GGA-PBEsol run on monoclinic Nb2NiPt (P2/m, #10), under biaxial strain of -0.75% in the (001) plane finished: atomic volume = 14.8 Å^3/atom
r²SCAN run on cubic PdAgZnAl (F-43m, #216) finished: atomic volume = 14.8 Å^3/atom
r²SCAN run on tetragonal RuMn2Al3 (P4/mmm, #123) (remark: doubtful) finished: atomic volume = 13.6 Å^3/atom
rev-vdW-DF2 run on trigonal Mo2SnS6 (P3m1, #156) finished: atomic volume = 19.2 Å^3/atom
MACE-MPA-0 (machine-learned potential) run on monoclinic Cu4SiGeTe6 (Cm, #8), under biaxial strain of -1.6% in the (100) plane finished: atomic volume = 26.8 Å^3/atom
EAM (force field) run on orthorhombic Pd4Ag5 (Immm, #71) finished: atomic volume = 15.9 Å^3/atom
HSE run on tetragonal CsNaBr2 (P4/nmm, #129), under biaxial strain of +0.75% in the (001) plane finished: atomic volume = 40.0 Å^3/atom
HSE run on orthorhombic TaGeW2Si2 (Amm2, #38), at 20 GPa finished: atomic volume = 13.8 Å^3/atom
LDA run on merenskyite (PdTe2), under biaxial strain of +1.5% in the (10-10) plane finished: atomic volume = 23.9 Å^3/atom [lab value: unstrained PdTe2 (P-3m1): volume 23.90 Å³/atom (113 K, diffraction)]
vdW-DF2 run on tetragonal CoIr2Ni3Si6 (P4mm, #99) finished: atomic volume = 13.6 Å^3/atom
PET-OMat-S (machine-learned potential) run on tetragonal RhAu8 (I4/mmm, #139), +3% strain applied along the [001] axis finished: atomic volume = 17.5 Å^3/atom
GGA-PBEsol run on trigonal LiHf2N3 (P-3m1, #164) finished: atomic volume = 11.4 Å^3/atom
GGA-PBEsol run on orthorhombic HfZrO2Se2 (Pmm2, #25) finished: atomic volume = 19.5 Å^3/atom
WC run on rhombohedral CsTaCl6 (R-3, #148) finished: atomic volume = 29.2 Å^3/atom
LDA run on A15 Mo3Ge finished: atomic volume = 14.6 Å^3/atom
HSE run on hexagonal CdAl2B6 (P6/mmm, #191) finished: atomic volume = 9.3 Å^3/atom
GGA-PBEsol run on orthorhombic Sn2PbCdTe4 (Cmmm, #65) finished: atomic volume = 30.3 Å^3/atom
GGA-PBEsol run on BaGa2SnO6 (P4/mmm) finished: atomic volume = 11.6 Å^3/atom
HSE run on orthorhombic SrPd3B (Imma, #74) finished: atomic volume = 18.3 Å^3/atom
GGA-PBEsol run on hexagonal Pt2Ge3 (P6_3/mmc, #194) finished: atomic volume = 17.6 Å^3/atom
GGA-PBEsol run on tetragonal TiOF (P4_12_12, #92) finished: atomic volume = 11.3 Å^3/atom
rev-vdW-DF2 run on orthorhombic TaW3Se8 (Pmm2, #25), under biaxial strain of -0.8% in the (010) plane finished: atomic volume = 20.6 Å^3/atom
MACE-MPA-0 (machine-learned potential) run on tetragonal VMoFe (P4/nmm, #129) finished: atomic volume = 13.7 Å^3/atom
r²SCAN run on orthorhombic Fe2CoPt3 (Cmmm, #65), at 5 GPa finished: atomic volume = 13.5 Å^3/atom